DFT results

NaCa₄B₃N₆ [Im-3m, cubic] by DFT (PBEsol) -> B0 89 GPa
Zr2Ta2Rh [I4/mmm] by PET-OMAD-S (machine-learned potential) -> B0 148 GPa
Li₂LaBiS₄ [P2/m, monoclinic] by DFT (PBEsol) -> B0 46 GPa
HfRuNiSi₂ [I-4m2, tetragonal] by PET-OMat-S (machine-learned potential) -> B0 186 GPa
HfTa₃CN₃ [Pm-3m, cubic] by DFT-LDA -> B0 356 GPa
Hf₂SnSiO₈ [Cmm2, orthorhombic] by BEEF-vdW -> B0 207 GPa
TiNb2Ru3 [P4/mmm] by PET-OMAD-S (machine-learned potential) -> B0 230 GPa
Mg₂Hg₂SSeTe₂ [Cmm2, orthorhombic] by DFT (PBEsol) -> B0 44 GPa
Sr₂PtCuAs₂ [P-6m2, hexagonal] by DFT (PBEsol) -> B0 73 GPa
strontia [P6₃/mmc, hexagonal], started as P63/mmc by PET-OMAD-S (machine-learned potential) -> B0 74 GPa; vs measured: SrO (Fm-3m): bulk modulus = 91 GPa (powder, high-pressure X-ray diffraction)
Y₃RuAl₃Sn₂ [P-62m, hexagonal] by MACE-MPA-0 (machine-learned potential) -> B0 76 GPa
Pb₅SeTe₄ [C2/m, monoclinic] by DFT (PBEsol) -> B0 46 GPa